Calculated properties

* crystal of GaSb with zinc doping of 10^19.3 per cm³, thermally annealed at 450 °C following 600 °C growth at anion share 0.7 under hydrogen at 10^−1 bar: VASP (PBEsol) log10 hole carrier concentration (cm-3) 19.42, common logarithm of the compensating charge per cubic centimetre 13.87, chemical potential excess over saturation -0.696 eV
* trigonal TlHfTeSe in P3m1, no. 156: r2SCAN meta-GGA formation enthalpy -0.9 eV per atom
* příbramite (CuSbSe2), neutral vacant selenium site (Va_Se): r²SCAN+rVV10 M_tot(with vacancy) − M_tot(pristine) 0.00 Bohr magnetons
* monoclinic PbTa2O6 in C2/c, no. 15: r2SCAN meta-GGA self-trapped hole (STH) binding energy 0.38 eV, self-trapped hole level depth 1.18 eV
* 4e15 cm-3 doped 2H-SiC of thickness 20 µm: Quantum ESPRESSO (PBE) (remark: an upper limit) log₁₀ J_tun at breakdown -20 A/cm²
* MgSiO3 ilmenite: r2SCAN meta-GGA theoretical density 3.81 g/cm3, energy relative to the most stable decomposition products 109 meV/atom, cohesive energy per atom 5.94 eV per atom [experiment: density 3.81 g/cm³ (ilmenite type, from unit cell)]
* monoclinic SnB2O5 in C2, no. 5: r2SCAN meta-GGA theoretical density 2.80 g/cm3, energy relative to the most stable decomposition products 170 meV/atom, cohesive energy per atom 5.85 eV per atom
* NaSnN in P63mc: r²SCAN+rVV10 magnetic moment 0.0 μB per atom
* H/Si2/H slab under 1.7% compressive strain at a sheet electron density of 1.5×10¹³ cm⁻²: Quantum ESPRESSO (PBE, charged gate) Stark shift of the band gap -6 meV, gate voltage Vg 2.36 V, CET 1.64 nm
* tetragonal ZrGeSb(001) surface in P4/nmm, no. 129: PET-MAD, on structures that it relaxed and DFT didn't (remark: on (001), nearest to Sb) activation energy for dissociative chemisorption of NH3(g) (ML potential energies and geometries) 0.82 eV, activation energy for NH3* dissociation (ML potential energies and geometries) 1.45 eV, transition-state energy for NH3 dissociation (MLIP energies and geometries) 0.82 eV, MLIP energy of adjacent coadsorbed NH3 fragments (MLIP-relaxed structures) 0.35 eV
* monoclinic La2Ni8In2H in C2/m, no. 12, spin polarization neglected: r2SCAN meta-GGA theoretical density 8.40 g/cm3, cohesive energy per atom 4.28 eV per atom, density of states at the Fermi energy 0.62 per eV per atom
* 4H polytype of SiC containing 10^20 Al dopant atoms/cm³ after growth at 2100 °C in a 10^−1 bar hydrogen ambient with anion share 1: VASP (PBEsol with hybrid band edges) (remark: hydrogen from H2 or its compound with the anion, whichever gives it the lower chemical potential) log10 hole carrier concentration (cm-3) 17.60, acceptor binding energy 0.354 eV, decimal logarithm of the solubility in atoms per cubic centimetre 20.24, chemical potential excess over saturation -0.183 eV
* tetragonal ZrPt5P in P4/mmm, no. 123: r2SCAN meta-GGA average volume per atom 16 A^3/atom
* cubic Sr2TiGeO6 in Fm-3m, no. 225, ion: H, by: interstitial, directions: 3: r²SCAN (on a learned potential's structures, which DFT didn't relax again where its forces were small, with any size correction from that potential's own relaxations) Em (H_i, 3D) 0.31 eV
* PbThI6 in R-3, Tl on Pb's site: r²SCAN+rVV10 emission linewidth at RT 0.35 eV, defect Huang-Rhys factor S 27.3
* BaIrB in P63/mmc: r2SCAN meta-GGA average volume per atom 20 A^3/atom
* triclinic KInZr2O6 in P-1, no. 2: r²SCAN+rVV10 formation enthalpy -2.9 eV per atom
* tris(dimethylamino)silane (TDMAS) at 140 °C: B3LYP-D3(BJ) transition state energy ETS on the oxide surface 0.24 eV, reaction energy (oxide surface) -0.83 eV
* cubic Laves phase SrRh2: DFT (PBE) calculated band gap 0.0 eV [experiment: band gap 0 eV (C15, a metal, no gap)]
* (111)-oriented silicon strained by +0.5% and fully capped with CH3 and SiH3 groups in a 2:1 ratio: DFT (PBEsol) (remark: counted from the hydrogen-terminated face) surface stress change Δτ -0.440 N/m
* orthorhombic Tb3Ni4Cd2(001) surface in Immm, no. 71: PET-MAD, on structures that it relaxed and DFT didn't (remark: on (001), nearest to Cd) activation energy for dissociative chemisorption of H2(g) (ML potential energies and geometries) 0.43 eV, transition-state energy for H2 dissociation (MLIP energies and geometries) 0.43 eV, MLIP energy of adjacent coadsorbed H2 fragments (MLIP-relaxed structures) -0.65 eV
* Ba4BeZnP4 in I222, (100) surface: r²SCAN+rVV10 ionization energy (IE) calculated with a semilocal XC functional 2.57 eV, semi-local DFT electron affinity (EA) 1.78 eV
* cubic Na2WO4: r2SCAN meta-GGA average volume per atom 13 A^3/atom [experiment: volume 13.59 Å³/atom (298 K, diffraction)]
* CdAl2Te4 in I-42m, (001) surface: r²SCAN+rVV10 ionization energy (IE) calculated with a semilocal XC functional 5.05 eV, semi-local DFT electron affinity (EA) 3.16 eV